According to GGA-PBE, body-centered cubic V (at 10 GPa) has a volume of 12.8 Å³/atom. In the lab, V (Im-3m) at ambient pressure shows a volume of 13.88 Å³/atom (diffraction).